Calculated properties

orthorhombic Sr$_{2}$CuF$_{6}$ (Cmce, no. 64), uniaxially strained by -0.5% along [100] / HSE06 / magnetization M 0.11 μB per atom
brannerite-type ZnV$_{2}$O$_{6}$ / LDA (remark: doubtful) / conduction-band effective mass 2.41 m_0
cubic TiIr$_{2}$Ge (Fm$\bar{3}$m, no. 225) / vdW-DF2 / density of states within about 0.2 eV of the Fermi energy 1.685 states/eV per atom / ⟨v$_{F}$⟩ 2.079 10⁵ m/s
Cd3S2Te (Cm), +4.5% biaxial strain in the (001) plane / mTASK / calculated band gap 2.07 eV
Mo2S2SeTe (P3m1) / LDA / directionally averaged hole effective mass (harmonic mean) 1.057 m_0
trigonal La$_{2}$STeH$_{2}$ (P$\bar{3}$m1, no. 164) / evGW0@r2SCAN / calculated band gap 3.26 eV
trigonal As$_{2}$Se$_{3}$ (P$\bar{3}$m1, no. 164) / rev-vdW-DF2 / bulk modulus K 39 GPa; vs experiment: As2Se3 (amorphous): bulk modulus = 14 GPa (adiabatic)
fluorite-type AmO$_{2}$, +2.25% isotropic strain within the (001) plane / PBEsol / volume per atom 13.0 Å³ per atom; vs experiment: unstrained AmO2 (Fm-3m): volume = 12.95 Å³/atom (diffraction)